* ZrTiTa2Ir4Si4 (space group Pm), -1% biaxial strain in the (001) plane: DFT (PBE) mean density of states in a window of roughly ±0.4 eV centred on EF 0.504 states/eV per atom, E(ε) − E(0) 3.935 meV per atom, average of the two in-plane principal stresses (tension taken as positive) -4.097 GPa
* Fe2KSe3 (space group #63): DFT (PBEsol) mean density of states in a window of roughly ±0.4 eV centred on EF 0.738 states/eV per atom, spin polarization around the Fermi energy 19.56 %, maximum local spin moment 2.445 μB; vs experiment: ordered moment = 2.1 μB (for Fe, 5 K, neutron powder diffraction)